DFT results

## CrTiN₂ (P4/mmm), +1.2% axial strain in the [001] direction
r²SCAN results
electronic density of states near the Fermi level (within about 0.2 eV): 0.313 states/eV per atom
mean Fermi velocity ⟨v_F⟩: 5.928 10⁵ m/s
spin polarization near the Fermi level: -16.24 %
largest atomic spin magnetic moment: 2.699 Bohr magnetons
E(ε) − E(0): 2.253 meV atom⁻¹
σ (uniaxial, tension positive): 6.381 GPa

## MnAl (Pm3̄m), with the lattice vectors of MnRh
LAK results
electronic density of states near the Fermi level (within about 0.2 eV): 0.463 states/eV per atom
mean Fermi velocity ⟨v_F⟩: 5.613 10⁵ m/s
spin polarization near the Fermi level: -51.14 %
largest atomic spin magnetic moment: 3.590 Bohr magnetons
expt.: unstrained MnAl (τ, P4/mmm): ordered moment = 1.94 μB (for Mn)

## HfZrAlN3 (P3m1)
RPBE results
electronic density of states near the Fermi level (within about 0.2 eV): 0.162 states/eV per atom

## CrMoNi₆ (P6̄m2), at p = 2.5 GPa
GGA-PBEsol results
electronic density of states near the Fermi level (within about 0.2 eV): 1.102 states/eV per atom
spin polarization near the Fermi level: 31.29 %
largest atomic spin magnetic moment: 2.076 Bohr magnetons

## CdGeN₂ (P3m1), biaxial ε_∥ = +3%, (0001) plane
DFT-LDA results
electronic density of states near the Fermi level (within about 0.2 eV): 0.144 states/eV per atom
E(ε) − E(0): 16.13 meV atom⁻¹
average in-plane stress (tensile positive): 6.266 GPa

## Al₄TeSeP₂ (Fmm2), at p = 6 GPa
revTPSS results
electronic density of states near the Fermi level (within about 0.2 eV): 0.335 states/eV per atom

## CuTiO₂ (R3̄m)
WC results
electronic density of states near the Fermi level (within about 0.2 eV): 0.561 states/eV per atom
mean Fermi velocity ⟨v_F⟩: 3.043 10⁵ m/s
arithmetic mean of the Voigt and Reuss shear moduli: 48.23 GPa
VRH Young's modulus: 132.2 GPa
polycrystalline Poisson's ratio ν (Hill average): 0.370
polycrystalline longitudinal sound velocity: 6.569 km s⁻¹

## FeNbAs2Cl2 (P-6m2), +2% biaxial strain in the (0001) plane, other dimensions held
GGA-PBE results
electronic density of states near the Fermi level (within about 0.2 eV): 0.587 states/eV per atom
spin polarization near the Fermi level: 24.86 %
largest atomic spin magnetic moment: 0.443 Bohr magnetons

## Pt₃Cd₃Ge₂ (Pmm2)
GGA-PBEsol results
remark: doubtful
electronic density of states near the Fermi level (within about 0.2 eV): 0.300 states/eV per atom

## Er (P6₃/mmc)
WC results
remark: not the ground state
electronic density of states near the Fermi level (within about 0.2 eV): 7.827 states/eV per atom
mean Fermi velocity ⟨v_F⟩: 0.565 10⁵ m/s
spin polarization near the Fermi level: -82.12 %
largest atomic spin magnetic moment: 2.435 Bohr magnetons
expt.: ordered moment = 9 μB (hcp, for Er, neutron diffraction)

## BiSbSe₄ (P6̄m2)
GGA-PBEsol results
electronic density of states near the Fermi level (within about 0.2 eV): 0.627 states/eV per atom

## PbCrTe3, sheet
PW91 results
electronic density of states near the Fermi level (within about 0.2 eV): 0.394 states/eV per atom
spin polarization near the Fermi level: -2.62 %
largest atomic spin magnetic moment: 3.369 Bohr magnetons

## Y2CN (R-3m)
r²SCAN results
electronic density of states near the Fermi level (within about 0.2 eV): 0.652 states/eV per atom
mean Fermi velocity ⟨v_F⟩: 3.680 10⁵ m/s

## SbTiO₃ (P4mm)
GGA-PBE results
electronic density of states near the Fermi level (within about 0.2 eV): 0.296 states/eV per atom
spin polarization near the Fermi level: 67.31 %
largest atomic spin magnetic moment: 0.793 Bohr magnetons

## LiMnAs (P4/nmm), +1% axial strain in the [110] direction
GGA-PBEsol results
electronic density of states near the Fermi level (within about 0.2 eV): 0.411 states/eV per atom
spin polarization near the Fermi level: 6.45 %
largest atomic spin magnetic moment: 1.681 Bohr magnetons
E(ε) − E(0): 0.736 meV atom⁻¹
σ (uniaxial, tension positive): 1.779 GPa
expt.: unstrained LiMnAs (tetragonal, antiferromagnetic, P4/nmm): ordered moment = 3.72 μB (for Mn, 1.6 K, neutron powder diffraction)

## ScNbCS (R3m), -2.4% axial strain in the [0001] direction
GGA-PBEsol results
electronic density of states near the Fermi level (within about 0.2 eV): 0.298 states/eV per atom
mean Fermi velocity ⟨v_F⟩: 3.517 10⁵ m/s
E(ε) − E(0): 6.379 meV atom⁻¹
σ (uniaxial, tension positive): -5.564 GPa